DFT results

Task: estimate the PBEsol result for MnRhNiSn intermetallic in #216 (biaxially strained by +2% in the (111) plane).
Answer: density of states within about 0.2 eV of the Fermi level 0.756 states/eV per atom, mean Fermi velocity 4.021 10⁵ m/s, spin polarisation near the Fermi level -31.41 %, largest spin moment on one atom 3.528 μB, energy relative to the unstrained cell 11.04 meV/atom and mean in-plane stress, positive in tension 6.126 GPa

Task: estimate the r2SCAN+D3(BJ) result for CuC5N3H4S in #4.
Answer: shortest distance from S to its first shell of neighbours 1.636 Å and longest distance from S to its first shell of neighbours 1.636 Å

Task: estimate the PBE result for face-centered tetragonal In.
Answer: volume 27.2 Å³ per atom
Experiment gives it a volume of 26.14 Å³/atom (diffraction).

Q: What does HSE06@PBE give for Zn2SnGeN4 in #7 (at 2.5 gigapascals)?
A: The calculated band gap is 2.06 eV.